CuGe₂N₃ (space group Cmc2₁, orthorhombic) was studied in r2SCAN meta-GGA, where its cell volume per atom equals 11.2 A^3/atom. Within r2SCAN meta-GGA, Ru₂WO₆ (space group P321, trigonal) is found to have a cell volume per atom of 10.5 A^3/atom. Within r2SCAN meta-GGA, Ni3Se4 (space group Fd-3m) is found to have a cell volume per atom of 17.6 A^3/atom. When Ni3Se4 (C2/m) is measured, the volume is 16.79 Å³/atom (diffraction). Within r2SCAN meta-GGA, ZnAuF₃ (space group P1̄, triclinic) is found to have a cell volume per atom of 13.3 A^3/atom. Within r2SCAN meta-GGA, NaAlTe₂ (space group C2, monoclinic) is found to have a cell volume per atom of 37.9 A^3/atom. MgSc₃GeN₅ (space group P1̄, triclinic) was studied in r2SCAN meta-GGA, where its cell volume per atom equals 11.1 A^3/atom. Within r2SCAN meta-GGA, CsRbKAuPb₃Sn (space group Pc, monoclinic) is found to have a cell volume per atom of 40.7 A^3/atom. Within r2SCAN meta-GGA, TbZrVO6 (space group P2/c) is found to have a cell volume per atom of 12.0 A^3/atom. Within r2SCAN meta-GGA, Ta₂Mn₃Co (space group P6₃/mmc, hexagonal) is found to have a cell volume per atom of 13.7 A^3/atom. Cu₃MgSi₄O₁₂ (space group P2₁/m, monoclinic) was studied in r²SCAN+U, where its cell volume per atom equals 11.7 A^3/atom. ScWP₂ (space group P6₃mc, hexagonal) was studied in r²SCAN+rVV10, where its cell volume per atom equals 16.4 A^3/atom. IrP₂O₅ (space group P1̄, triclinic) was studied in r²SCAN+rVV10, where its cell volume per atom equals 12.8 A^3/atom. Within r²SCAN+U+rVV10, NiSn₂O₅ (space group P2₁/m, monoclinic) is found to have a cell volume per atom of 11.9 A^3/atom. Within r2SCAN meta-GGA, MgHfMn₂ (space group Pmc2₁, orthorhombic) is found to have a cell volume per atom of 17.6 A^3/atom. Within r2SCAN meta-GGA, LaNb₃Ga₂B₄ (space group C2/m, monoclinic) is found to have a cell volume per atom of 14.8 A^3/atom. NiSb2Te5 (space group P3) was studied in r²SCAN+rVV10, where its cell volume per atom equals 29.6 A^3/atom. Tl₂Ba₂GeSe₅ (space group Immm, orthorhombic) was studied in r2SCAN meta-GGA, where its cell volume per atom equals 32.1 A^3/atom. LuGaHfO5 (space group Pnma) was studied in r2SCAN meta-GGA, where its cell volume per atom equals 12.0 A^3/atom. Cu₂Mo₂O₅ (space group P2₁/c, monoclinic) was studied in r2SCAN meta-GGA, where its cell volume per atom equals 11.4 A^3/atom. Mo₃B (space group I4̄m2, tetragonal) was studied in r2SCAN meta-GGA, where its cell volume per atom equals 13.0 A^3/atom. Within r²SCAN+rVV10, Co₃Bi (space group P3̄, trigonal) is found to have a cell volume per atom of 16.9 A^3/atom. Ba₂Fe₃IrAs₄ (space group P4/nmm, tetragonal) was studied in r2SCAN meta-GGA, where its cell volume per atom equals 21.4 A^3/atom. Bi₇AlO₆(BO₃)₄ (space group P3̄, trigonal) (no spin) was studied in r²SCAN+rVV10, where its cell volume per atom equals 14.2 A^3/atom. ZrNbWN₅ (space group Pnma, orthorhombic) was studied in r2SCAN meta-GGA, where its cell volume per atom equals 13.2 A^3/atom.